DFT results

formula & symmetry & case & theory & remark & result & observed \\
\hline
ZnV$_{7}$ & I4/mmm, tetragonal & - & HSE & - & lowest optical-branch frequency at the BZ center (negative for an imaginary mode) 91.64 cm⁻¹ & - \\
CrCoF$_{6}$ & R$\bar{3}$, rhombohedral & - & r²SCAN & - & density of states N(E) averaged over approximately E$_{F}$ ± 0.2 eV 0.641 states/eV per atom; spin polarisation near the Fermi level -100 %; highest spin moment of any atom 3.107 μB & - \\
D024 Pt$_{3}$Ti & P6$_{3}$/mmc, hexagonal & under biaxial strain of +1% in the (10$\bar{1}$0) plane & GGA-PBEsol & - & atomic volume 15.0 Å³/atom & unstrained Pt3Ti (P-3m1): volume = 14.61 Å³/atom (diffraction) \\
MoSi$_{3}$C$_{4}$ & Fmm2, orthorhombic & Amm2 atomic arrangement & GGA-PBEsol & doubtful: it relaxed to a cell whose proportions differ from the given one's by over 8% & atomic volume 11.1 Å³/atom & - \\
Ni & Pm$\bar{3}$n, cubic & - & GGA-PBEsol & - & density of states N(E) averaged over approximately E$_{F}$ ± 0.2 eV 2.052 states/eV per atom; spin polarisation near the Fermi level -78.76 %; highest spin moment of any atom 0.580 μB & Ni (fcc, Fm-3m): ordered moment = 0.6 μB (for Ni, 0 K, neutron diffraction) \\
Ir5Si3 & Cmmm & - & r2SCAN-L & - & density of states N(E) averaged over approximately E$_{F}$ ± 0.2 eV 0.285 states/eV per atom & - \\
O$_{2}$BrF & Cc, monoclinic & P = 3 GPa & vdW-DF-cx & - & atomic volume 13.3 Å³/atom & - \\
PtZrHfS$_{3}$Se$_{3}$ & Cm, monoclinic & - & PBE0 & - & computed energy band gap 1.95 eV & - \\